Computed values

compound & space group & case & lab value & functional & remark & result \\
\hline
BaZn2AgGa & I4mm, #107 & - & - & AM05 & - & ΔHf -0.2 eV per atom \\
RuO2 & P42/mnm & +1.5% biaxial strain in the (110) plane & unstrained RuO2 (P42/mnm): volume 10.46 Å³/atom (diffraction) & MS1 & - & average volume per atom 11 Å³ per atom \\
TaNbWRu & P4mm & - & - & r2SCAN meta-GGA & - & resistivity ρ at 300 K 13 micro-ohm cm \\
MgSc2O4 & R3m, #160 & - & - & r2SCAN meta-GGA & doubtful & Tr(κL)/3 at room temperature 17.60 W/m-K; lattice contribution to the c-axis thermal conductivity at room temperature 15.16 W/m-K; directionally averaged lattice thermal conductivity at room temperature without isotope scattering 17.70 W/m-K \\
CdHgS2 & P-4m2, #115 & at 8 gigapascals & - & Stillinger-Weber (force field) & without LO-TO splitting & highest phonon wavenumber at q = 0 (without LO–TO splitting) 412 cm^-1 \\
Pt3Cu2 & R-3m, #166 & at 12 gigapascals & - & DFT (PBEsol) & - & density of states N(E) averaged over approximately EF ± 0.2 eV 0.789 states/eV per atom \\
SrGe2Br6 & C2/m, #12 & - & - & r²SCAN+rVV10 & - & ΔHf -1.3 eV per atom \\
ScCu4In & F-43m, #216 & - & - & r2SCAN meta-GGA & - & polycrystalline longitudinal sound velocity 5.207 km/s; vt (polycrystal) 2.902 km/s; Debye temperature from elastic constants 395.2 K \\
MgCd2BeSe4 & Pm, #6 & - & - & PET-MAD-S 1.6 (machine-learned potential) & - & compression modulus 52 GPa \\
Mg2LiNi & P4/mmm, #123 & - & - & HISS & - & calculated electronic band gap 0.0 eV \\
CdSbAs & P3m1, #156 & - & - & r2SCAN meta-GGA & - & average volume per atom 25 Å³ per atom \\
Zn4SeSPo2 & I-4, #82 & +3% [110] uniaxial strain, lateral dimensions fixed & - & r²SCAN+SOC & - & calculated electronic band gap 0.3 eV \\
Y3Co2Pd & P4/mmm, #123 & - & - & HSE06 hybrid DFT & - & net spin moment 0.2 μ_B/atom \\
CaClI & C2/m, #12 & -3% uniaxial strain parallel to [001] & - & HSE06+D3 & - & maximum distance from Ca to its first-shell neighbors 2.755 Å; average lateral strain 0.673 % \\
Hf2RhNi & P4/mmm & - & - & r2SCAN meta-GGA & - & average volume per atom 17 Å³ per atom \\
BeZn3TeS3 & R3m, #160 & - & - & HSE12 & - & elastic stiffness c13 40.45 GPa; elastic stiffness c33 137.8 GPa; elastic stiffness c44 33.03 GPa; VRH Poisson's ratio 0.281; polycrystalline longitudinal sound velocity 5.256 km/s; vt (polycrystal) 2.902 km/s \\
Ca3PCl3 perovskite & - & - & volume 26.22 Å³/atom (diffraction) & DFT-LDA & - & average volume per atom 24 Å³ per atom \\
Ga2Al3As5 & R3m & - & - & r2SCAN meta-GGA & - & ΔHf -0.6 eV per atom \\
La4SnSe3 & I4/mmm, #139 & -0.8% uniaxial strain parallel to [100] & - & r2SCAN meta-GGA & - & cell length c 12.50 Å; volumetric mass density 6.248 g/cm^3; average distance from each atom to its closest neighbor 3.092 Å; d_min(Se–first shell) 3.081 Å; maximum distance from Se to its first-shell neighbors 3.126 Å; average lateral strain 0.085 % \\
VPt2S6 & C2/m, #12 & - & - & r²SCAN+D3(BJ) & - & average volume per atom 19 Å³ per atom \\
MgScIrRh & F-43m & - & - & PET-OMAD-S (machine-learned potential) & - & average volume per atom 15 Å³ per atom \\
Cd2ZnSeSTe & C2 & - & - & HSE06 hybrid DFT & - & maximum zone-centre vibrational frequency of the computational cell 274.5 cm^-1; mixing energy relative to Cd2ZnS2Te and Cd2ZnSe2Te in the Imm2 structure 0.452 meV/atom \\
Tl2SBr2Cl4 & I4/mmm & - & - & PET-OMAD-S (machine-learned potential) & - & ΔHf -0.6 eV per atom \\
Ru2Ni & P-3m1, #164 & +0.8% (0001) biaxial strain & - & MS2 & - & density of states N(E) averaged over approximately EF ± 0.2 eV 1.383 states/eV per atom; mean Fermi velocity ⟨vF⟩ 3.655 10⁵ m/s; ΔE vs. the undeformed cell 3.187 meV/atom; average of the two in-plane principal stresses (tension taken as positive) 5.116 GPa \\